Computed values

Rb₂NaInF₆ (space group I4/m) / DFT (LDA) (remark: doubtful: it includes the strain energy of another functional's geometry) / formation energy: -2.94 eV per atom
Mg₂Cd₂ZnTe₅ (space group R3m) / DFT-HSE06 / formation energy: -0.77 eV per atom
MgScCu₄ (space group F4̄3m) / DFT-r2SCAN / formation energy: -0.23 eV per atom
Ga₇As₆P (space group I4̄m2) / DFT-PBEsol / formation energy: -0.32 eV per atom
Ga₂B₂As₃Sb (space group R3m) / DFT-PBEsol / formation energy: 0.05 eV per atom
SbB3O6 (space group C2) / DFT-PBEsol / formation energy: -2.23 eV per atom
V₂Rh₃Ir₃ (space group P6̄m2) / DFT-r2SCAN / formation energy: -0.49 eV per atom
Tl₂PdF₃Br (space group Amm2) / SevenNet-l3i5 (machine-learned potential) / formation energy: -1.38 eV per atom
Zr₂NbN₃ (space group P3̄m1) / rev-vdW-DF2 (remark: doubtful: it includes the strain energy of another functional's geometry) / formation energy: -1.70 eV per atom
PbCdSe₂ (space group R3m) / rev-vdW-DF2 / formation energy: -0.44 eV per atom
Na₂GaAlO₄ (space group I4̄) / mBEEF / formation energy: -2.49 eV per atom
BeZnS₂ (space group P4̄m2) / DFT-PBEsol / formation energy: -0.94 eV per atom
ZrTiW2N2 (space group Amm2) / DFT-PBEsol / formation energy: -0.79 eV per atom
Ba4S3Te (space group Pmmm) / DFT-PBEsol / formation energy: -2.02 eV per atom
Hf2ZrSnSe2S6 (space group Cm) / r2SCAN+rVV10 / formation energy: -1.44 eV per atom
Y2Ga (space group I4/mcm) / DFT-PBEsol / formation energy: -0.42 eV per atom
AgIn₂PS₂ (space group I4̄m2) / PET-MAD-S 1.6 (machine-learned potential) / formation energy: -0.51 eV per atom
Ca₄Se₂BrCl₃ (space group Cm) / r2SCAN+SOC / formation energy: -2.52 eV per atom
Mo₄CuAl₃ (space group P3m1) / r2SCAN+SOC / formation energy: 0.13 eV per atom
PdAuCuSn₂ (space group P3m1) / r2SCAN+SOC / formation energy: -0.16 eV per atom
InAlS3 (space group C2/m) / DFT (LDA) (remark: doubtful: it includes the strain energy of another functional's geometry) / formation energy: -0.83 eV per atom
IrGa (space group P6₃/mmc) / DFT-r2SCAN / formation energy: -0.23 eV per atom; vs lab value: IrGa (Pm-3m): formation enthalpy -86.6 kJ/mol (298 K, direct synthesis calorimetry)
Rb2SeO2F4 (space group I4/mmm) / DFT-r2SCAN / formation energy: -1.99 eV per atom
Pt4Mg3In5 (space group P-43m) / DFT-HSE06 / formation energy: -0.67 eV per atom